AlNO4 (100) surface [P21], 11.6 Å film
functional: DFT (PBEsol)
ionization potential: 7.35 eV

rock-salt SrTe [Fm-3m], (110) surface, 11.9 Å film
functional: PBE0@PBE
theoretical lowest direct band-gap energy E_dir: 2.921 eV
measured: bulk SrTe (Fm-3m): smallest direct gap = 3.6 eV (optical spectroscopy)

Ag8SnSe6 [Pmn21]
functional: DFT (PBE)
cell length a: 8.102 Å
unit-cell parameter b: 7.929 Å
cell length c: 11.23 Å
measured: a = 11.07 Å (β', 298 K, on the paper's own axes)

C15b Laves phase MgCu4Sn
functional: DFT (PBE)
average DOS within approximately ±0.4 eV of the Fermi level: 0.158 states/eV per atom

Al5PSbAs3 [P1], neutral Al vacancy (next to 2 As and 2 P), 30-atom cell, from the pure elements
functional: DFT (PBEsol)
E_form: 4.03 eV

IrCuAl2 [P4/mmm], Zn-on-Al substitution (ZnAl), 25% Zn
functional: DFT (r2SCAN)
cell length a: 2.978 Å
cell length c: 5.943 Å
doped-site bond distance d_avg, averaged over the 8 nearest neighbours: 2.592 Å
relative change in mean atomic volume: -0.028 %

MnP-type PdSi (100) surface, 8.3 Å film
functional: DFT (PBEsol)
workfunction: 4.89 eV

Co4NiSi10 [R-3m]
functional: TPSS
average DOS within approximately ±0.4 eV of the Fermi level: 0.267 states/eV per atom